Computed values

LiMnAs in P4/nmm, No. 129; DFT (PBEsol); lattice constant a 4.074 Å; lattice constant c 6.070 Å; mass density 4.510 g/cm^3; nearest-neighbor distance averaged over all atoms 2.518 Å [observed: a = 4.255, c = 6.164 Å (tetragonal, 293 K, powder XRD), density 4.02 g/cm³ (LiMnP type, measured density)]
Ru2CoNiAl4 in Cmmm, -2% biaxial strain in the (001) plane; r2SCAN meta-GGA; lattice constant a 5.779 Å; length of lattice vector b 11.25 Å; lattice constant c 2.998 Å; mass density 7.286 g/cm^3; nearest-neighbor distance averaged over all atoms 2.499 Å; shortest Al–neighbor distance in the first coordination shell 2.487 Å
YAlO₃ in I4/mcm, No. 140, at 16 GPa; DFT (PBEsol); lattice constant a 5.059 Å; lattice constant c 7.303 Å; mass density 5.824 g/cm^3; nearest-neighbor distance averaged over all atoms 1.922 Å [observed: YAlO3 (perovskite, Pnma) at ambient pressure: density 5.35 g/cm³ (from unit-cell volume)]
ScNbAs2 in P-6m2, at 2.5 GPa; DFT (PBEsol); lattice constant a 3.624 Å; lattice constant c 12.79 Å; mass density 6.568 g/cm^3; nearest-neighbor distance averaged over all atoms 2.609 Å; shortest Sc–neighbor distance in the first coordination shell 2.617 Å; distance from Sc to its farthest first-shell neighbor 2.685 Å